Relaxed structures from a DFT study of cubic BN (F-43m) with O on 1.56% of the N sites (1.3×10²¹ cm⁻³); periodic array of neutral dopants, at the undoped r2SCAN lattice

They can include metastable forms, forms that only their symmetry keeps from distorting, and reference structures, such as a clean host or a free molecule. Many lattices were held, and may come from another functional.

A doped cell (64 B, 63 N and 1 O atoms), relaxed in r2SCAN on the undoped crystal's lattice:
128
Lattice="0 7.2194 7.2194 7.2194 0 7.2194 7.2194 7.2194 0" pbc="T T T"
N 0.9 0.899 0.899
N 2.706 2.706 0.901
N 4.514 4.513 0.901
N 6.32 6.32 0.899
B 3.608 1.803 1.803
B 7.219 5.414 1.808
B 9.024 7.22 1.808
N 2.706 0.901 2.706
N 0.902 2.707 2.707
N 4.512 2.707 2.707
N 2.706 4.513 2.709
N 6.318 4.513 2.706
N 4.512 6.317 2.707
N 8.122 6.317 2.708
N 6.317 8.122 2.708
B 3.608 3.611 3.611
B 7.219 3.612 3.612
B 5.417 5.415 3.612
B 9.025 5.413 3.614
B 7.218 7.221 3.614
B 10.827 7.219 3.612
B 5.415 9.023 3.611
B 9.024 9.022 3.612
N 4.514 0.901 4.513
N 2.706 2.709 4.513
N 6.318 2.706 4.513
N 0.9 4.515 4.515
N 4.511 4.513 4.513
N 8.122 4.512 4.512
N 2.704 6.32 4.515
N 6.317 6.317 4.512
N 9.926 6.317 4.512
N 4.513 8.122 4.512
N 8.122 8.122 4.512
N 6.317 9.926 4.512
B 7.219 1.808 5.414
B 5.417 3.612 5.415
B 9.025 3.614 5.413
B 3.613 5.414 5.414
B 7.219 5.414 5.414
B 10.825 5.413 5.413
B 5.418 7.22 5.413
B 9.025 7.22 5.414
B 12.63 7.22 5.414
B 7.218 9.02 5.413
B 10.827 9.022 5.415
B 9.024 10.825 5.414
N 6.32 0.899 6.32
N 4.512 2.707 6.317
N 8.122 2.708 6.317
N 2.704 4.515 6.32
N 6.317 4.512 6.317
N 9.926 4.512 6.317
O 0.902 6.317 6.317
N 4.512 6.317 6.317
N 8.122 6.317 6.317
N 11.731 6.317 6.317
N 2.704 8.118 6.314
N 6.317 8.122 6.317
N 9.926 8.122 6.317
N 4.512 9.927 6.317
N 8.122 9.926 6.317
N 6.32 11.735 6.314
B 9.024 1.808 7.22
B 7.218 3.614 7.221
B 10.827 3.612 7.219
B 5.418 5.413 7.22
B 9.025 5.414 7.22
B 12.63 5.414 7.22
B 3.613 7.22 7.22
B 7.219 7.22 7.22
B 10.825 7.221 7.221
B 5.417 9.022 7.219
B 9.025 9.02 7.22
B 12.63 9.028 7.225
B 7.219 10.825 7.22
B 10.833 10.825 7.225
B 14.383 7.275 7.275
B 9.08 12.578 7.275
N 6.317 2.708 8.122
N 4.513 4.512 8.122
N 8.122 4.512 8.122
N 2.704 6.314 8.118
N 6.317 6.317 8.122
N 9.926 6.317 8.122
N 4.511 8.121 8.121
N 8.122 8.122 8.122
N 11.73 8.122 8.122
N 6.318 9.928 8.121
N 9.927 9.926 8.122
N 8.125 11.735 8.118
B 5.415 3.611 9.023
B 9.024 3.612 9.022
B 7.218 5.413 9.02
B 10.827 5.415 9.022
B 5.417 7.219 9.022
B 9.025 7.22 9.02
B 12.63 7.225 9.028
B 7.219 9.022 9.022
B 10.828 9.023 9.023
B 14.433 9.028 9.028
B 5.416 10.83 9.023
B 9.03 10.825 9.028
B 10.833 12.628 9.028
N 6.317 4.512 9.926
N 4.512 6.317 9.927
N 8.122 6.317 9.926
N 6.318 8.121 9.928
N 9.927 8.122 9.926
N 8.122 9.927 9.927
N 11.731 9.927 9.927
N 9.927 11.731 9.928
B 9.024 5.414 10.825
B 7.219 7.22 10.825
B 10.833 7.225 10.825
B 5.416 9.023 10.83
B 9.03 9.028 10.825
B 10.828 10.83 10.83
B 14.433 10.825 10.825
B 12.63 12.628 10.825
N 6.32 6.314 11.735
N 8.125 8.118 11.735
N 9.927 9.928 11.731
N 11.73 11.731 11.731
B 9.08 7.275 12.578
B 10.833 9.028 12.628
B 12.63 10.825 12.628
B 14.383 12.578 12.578
